According to DFT-PBEsol, VCuI2F in C2/m has a lattice constant a of 7.926 Å, a lattice constant b of 7.515 Å, a lattice constant c of 7.682 Å, a density of 5.756 g/cm³, a mean distance to the nearest neighbour of 2.404 Å and a β of the conventional cell of 102.4 °.

According to DFT-PBE, MgSnZn$_{2}$O$_{4}$ (magnesium tin zinc oxide) in P$\bar{4}$2m has a lattice constant a of 4.859 Å, a lattice constant c of 4.752 Å, a density of 5.000 g/cm³, a mean distance to the nearest neighbour of 2.058 Å, a shortest distance from O to its first shell of neighbours of 2.022 Å and a longest distance from O to its first shell of neighbours of 2.256 Å.

At the DFT-PBEsol level, Sc3TiN4 in Pm-3m (+2% uniaxial strain along [111]) shows a lattice constant a of 4.410 Å, a density of 4.623 g/cm³, a mean distance to the nearest neighbour of 2.205 Å, a shortest distance from Sc to its first shell of neighbours of 2.205 Å, a longest distance from Sc to its first shell of neighbours of 2.205 Å and a mean transverse strain of -0.365 %.

At the DFT (r2SCAN) level, Ba$_{2}$TiSi$_{2}$O$_{8}$ in P4bm (+1.5% equibiaxial strain in (001)) shows a lattice constant a of 8.680 Å, a lattice constant c of 5.135 Å, a density of 4.349 g/cm³, a mean distance to the nearest neighbour of 1.796 Å, a shortest distance from Ti to its first shell of neighbours of 1.693 Å and a longest distance from Ti to its first shell of neighbours of 1.693 Å. In experiments on unstrained Ba2TiSi2O8 (P4bm), a = 8.52, c = 5.21 Å (diffraction). In experiments on unstrained Ba2TiSi2O8 (fresnoite, P4bm), the density is 4.43 g/cm³.

According to DFT-PBEsol, TiCo$_{6}$Ge$_{6}$ (titanium cobalt germanide) in P6/mmm (+2% equibiaxial strain in (11$\bar{2}$0)) has a lattice constant a of 5.021 Å, a lattice constant c of 7.793 Å, a density of 8.309 g/cm³, a mean distance to the nearest neighbour of 2.447 Å, a shortest distance from Ge to its first shell of neighbours of 2.408 Å and a longest distance from Ge to its first shell of neighbours of 2.605 Å.

According to DFT-PBEsol, Fe3Co2Ni in Cmmm (+1.5% uniaxial strain along [100]) has a lattice constant a of 3.852 Å, a lattice constant b of 11.48 Å, a lattice constant c of 2.977 Å, a density of 8.676 g/cm³, a mean distance to the nearest neighbour of 2.419 Å and a shortest distance from Fe to its first shell of neighbours of 2.405 Å.

According to DFT-PBEsol, Hf$_{5}$MoC$_{4}$ (hafnium molybdenum carbide) in P$\bar{3}$m1 (at p = 6 GPa) has a lattice constant a of 3.190 Å, a lattice constant c of 15.75 Å, a density of 12.40 g/cm³, a mean distance to the nearest neighbour of 2.186 Å, a shortest distance from C to its first shell of neighbours of 2.162 Å and a longest distance from C to its first shell of neighbours of 2.295 Å.

According to DFT-PBEsol, LaNi3 in R-3m (+2% uniaxial strain along [1-100]) has a lattice constant a of 5.029 Å, a lattice constant c of 24.53 Å, a density of 8.893 g/cm³, a mean distance to the nearest neighbour of 2.549 Å, a shortest distance from Ni to its first shell of neighbours of 2.427 Å and a longest distance from Ni to its first shell of neighbours of 2.568 Å. Experiment gives unstrained LaNi3 (R-3m) a = 5.084, c = 25.106 Å.

At the DFT (LDA) level, HfZr$_{4}$CN$_{4}$ in R$\bar{3}$m (+3% uniaxial deformation along [0001]) shows a lattice constant a of 3.185 Å, a lattice constant c of 40.53 Å, a density of 8.552 g/cm³, a mean distance to the nearest neighbour of 2.266 Å, a shortest distance from Hf to its first shell of neighbours of 2.242 Å and a longest distance from Hf to its first shell of neighbours of 2.242 Å.

According to DFT (r2SCAN), In$_{2}$TeS in Fmmm (+0.5% equibiaxial strain in (001)) has a lattice constant a of 7.020 Å, a lattice constant b of 11.81 Å, a lattice constant c of 11.73 Å, a density of 5.320 g/cm³, a mean distance to the nearest neighbour of 2.835 Å and a shortest distance from Te to its first shell of neighbours of 2.821 Å.

According to DFT-PBE, In$_{3}$AlGa$_{2}$P$_{3}$As$_{3}$ in P31m (-1% equibiaxial strain in (0001)) has a lattice constant a of 7.055 Å, a lattice constant c of 13.72 Å, a density of 4.654 g/cm³, a mean distance to the nearest neighbour of 2.494 Å, a shortest distance from P to its first shell of neighbours of 2.453 Å and a longest distance from P to its first shell of neighbours of 2.582 Å.

At the DFT-PBE level, Mo$_{2}$CoNiP$_{2}$ (molybdenum cobalt nickel phosphide) in P$\bar{6}$2m (+0.5% equibiaxial strain in (0001)) shows a lattice constant a of 5.837 Å, a lattice constant c of 7.528 Å, a density of 8.332 g/cm³, a mean distance to the nearest neighbour of 2.292 Å, a shortest distance from P to its first shell of neighbours of 2.201 Å and a longest distance from P to its first shell of neighbours of 2.427 Å.

According to DFT-PBE, Hf$_{2}$Zr$_{3}$N$_{5}$ (hafnium zirconium nitride) in R$\bar{3}$m has a lattice constant a of 3.236 Å, a lattice constant c of 39.64 Å, a density of 9.711 g/cm³, a mean distance to the nearest neighbour of 2.276 Å, a shortest distance from Zr to its first shell of neighbours of 2.291 Å and a longest distance from Zr to its first shell of neighbours of 2.318 Å.

According to DFT-PBEsol, Zr3TiO8 in P-4m2 has a lattice constant a of 3.537 Å, a lattice constant c of 10.32 Å, a density of 5.781 g/cm³, a mean distance to the nearest neighbour of 2.031 Å, a shortest distance from O to its first shell of neighbours of 1.987 Å and a longest distance from O to its first shell of neighbours of 2.050 Å.

At the DFT-PBEsol level, Cd$_{3}$SeTe$_{2}$ in P$\bar{3}$m1 (at p = 3 GPa) shows a lattice constant a of 4.076 Å, a lattice constant c of 10.16 Å, a density of 7.627 g/cm³, a mean distance to the nearest neighbour of 2.874 Å, a shortest distance from Te to its first shell of neighbours of 2.937 Å and a longest distance from Te to its first shell of neighbours of 2.954 Å.

According to DFT (r2SCAN), CsRbGe2Br6 in Pm has a lattice constant a of 6.274 Å, a lattice constant b of 7.526 Å, a lattice constant c of 8.279 Å, a density of 3.729 g/cm³, a mean distance to the nearest neighbour of 2.715 Å and a β of the conventional cell of 106.2 °.